Calculated properties

Calculations on Zr5Te6 in P-3m1 with PET-OMat-S (machine-learned potential) yield a ΔHf of -0.91 eV atom⁻¹.

Calculations on Cu3Ag5 in Pmm2 with HSE06 (remark: doubtful: it includes the strain energy of another functional's geometry) yield a ΔHf of 0.06 eV atom⁻¹.

Calculations on Mn2Zn2Sn2AgCuSe8 in C2 with OFR2 (remark: doubtful: it includes the strain energy of another functional's geometry) yield a ΔHf of -0.42 eV atom⁻¹.

With optB88-vdW, we obtain for TaNb7N8 in P-6m2 (remark: doubtful: it includes the strain energy of another functional's geometry) a ΔHf of -1.35 eV atom⁻¹.

With r2SCAN, we obtain for NbW4S8Se2 in Cm (remark: doubtful: it includes the strain energy of another functional's geometry) a ΔHf of -0.92 eV atom⁻¹.

Calculations on Cu2RuHf3 in P4/mmm with r2SCAN yield a ΔHf of -0.35 eV atom⁻¹.

With HSE06, we obtain for SnSi3CGe3 in Pmm2 a ΔHf of 0.29 eV atom⁻¹.

With r2SCAN, we obtain for GaAl5S6 in Cm (remark: doubtful: it includes the strain energy of another functional's geometry) a ΔHf of -0.96 eV atom⁻¹.

Calculations on ordered ZnS0.2Te0.8 in Imm2 with PBEsol yield a ΔHf of -0.46 eV atom⁻¹.

With vdW-DF3-opt1, we obtain for ordered Mg0.25Cd0.5Hg0.25Se in I-42m (remark: doubtful: it includes the strain energy of another functional's geometry) a ΔHf of -0.66 eV atom⁻¹.

With PBEsol, we obtain for PtSc6Se2 in P-62m a ΔHf of -1.03 eV atom⁻¹.

Calculations on ordered Cd0.2Hg0.8Se0.6S0.2Te0.2 in C2221 with r²SCAN+D3(BJ)-ATM (remark: doubtful: it includes the strain energy of another functional's geometry) yield a ΔHf of -0.32 eV atom⁻¹.

With HSE06, we obtain for Pt3Ag in R-3m (remark: doubtful: it includes the strain energy of another functional's geometry) a ΔHf of -0.02 eV atom⁻¹.

With r2SCAN, we obtain for chalcopyrite magnesium silicon phosphide in I-42d a ΔHf of -0.53 eV atom⁻¹.

Calculations on BaCaZn in I4mm with HSE06 (remark: doubtful: it includes the strain energy of another functional's geometry) yield a ΔHf of -0.10 eV atom⁻¹.

With r2SCAN, we obtain for CuZrF6 in C2/m a ΔHf of -3.17 eV atom⁻¹.

Calculations on Ga3IrScY2Ge2 in Amm2 with PBEsol yield a ΔHf of -0.86 eV atom⁻¹.

With PET-MAD-S 1.6 (machine-learned potential), we obtain for RuTa4 in I4/m a ΔHf of -0.19 eV atom⁻¹.

Calculations on Cr6Ta7 in R-3m with HSE06 (remark: doubtful: it includes the strain energy of another functional's geometry) yield a ΔHf of 0.45 eV atom⁻¹.

With r2SCAN, we obtain for Cu2Ag in P3112 a ΔHf of 0.12 eV atom⁻¹.

Calculations on Nb2V3Ta9 in P1 with HSE06 yield a ΔHf of 0.04 eV atom⁻¹.

With PBEsol, we obtain for BiTaLi6O8 in Fmm2 a ΔHf of -2.06 eV atom⁻¹.

With PBEsol, we obtain for indium phosphide in P42/mnm a ΔHf of -0.14 eV atom⁻¹. Experimentally, InP (F-43m) has a formation enthalpy of -70.2 kJ/mol (298 K, tin solution calorimetry).

Calculations on Cs2KMoBrCl5 in I4mm with PBEsol yield a ΔHf of -1.60 eV atom⁻¹.